GaSiCN (space group P3m1), on the lattice of AlSiCN; DFT-r2SCAN; computed energy gap 3.66 eV
SrCaAuAs (space group F-43m), on the lattice of SrCaAuSb; N12-SX; computed energy gap 0.53 eV
Zn2MgS3 (space group P31m); AM05; computed energy gap 2.44 eV
Sn2ZrBa3O9 (space group P-3m1); vdW-DF3-opt1; computed energy gap 2.60 eV
NiPtS4 (space group C2/m); HSE06+D3(BJ); computed energy gap 0.00 eV
Pd2Rb3KH4 (space group Amm2); DFT-HSE06; computed energy gap 1.61 eV
V4IBr7 (space group P3m1); GW (G₀W₀@r2SCAN) (remark: not the ground state); computed energy gap 3.65 eV
PbLu (space group Cmcm); DFT-HSE06; computed energy gap 0.00 eV
BaPdZnGa (space group Cm); DFT-HSE06; computed energy gap 0.00 eV
Cs3TeO3F3 (space group R3); HSE12s+SOC; computed energy gap 5.16 eV
YTeH (space group P-6m2), -1.2% uniaxial strain along [0001]; DD-RSH-CAM; computed energy gap 2.08 eV
ZnKP (space group P-6m2); DSH; computed energy gap 1.68 eV
ZrSe2Br2 (space group C2/m); HSE06+D3; computed energy gap 2.08 eV
PdGe (space group P213); vdW-DF3-opt2; computed energy gap 0.00 eV
Zn5MgO6 (space group P-3m1), at 3 GPa; r2SCAN+D3(BJ)-ATM; computed energy gap 2.08 eV
ZnCuY2As2O2 (space group P-4m2), +0.8% biaxial strain in the (110) plane; DFT-HSE06; computed energy gap 0.00 eV
AgBa2O2F (space group R-3m); DD-RSH-CAM; computed energy gap 5.58 eV
double perovskite La2MgGeO6, at 10 GPa; DFT-HSE06; computed energy gap 6.05 eV
Sr3Ga3Ge2SbO14 (space group P321), +3% biaxial strain in the (0001) plane; evGW@r2SCAN; computed energy gap 6.03 eV
PbO (space group I4/m), +1.2% shear strain between [100] and [001]; DFT-HSE06 (remark: doubtful: the k-points may have missed a band edge, or a crossing of bands); computed energy gap 2.09 eV [experiment: PbO (P4/nmm): band gap = 1.94 eV (an indirect gap, at 300 K, by optical absorption, on a single crystal)]
PbMg2S3 (space group P-3m1), -1% biaxial strain in the (0001) plane; TASK; computed energy gap 2.00 eV
HfBaAs2O8 (space group C2/m); GW (G₀W₀@r2SCAN); computed energy gap 7.00 eV
AlScN2 (space group I41/amd), +1.5% biaxial strain in the (001) plane; DFT-HSE06; computed energy gap 2.14 eV
GaAuHf (space group F-43m); DD-r2SCANH; computed energy gap 0.88 eV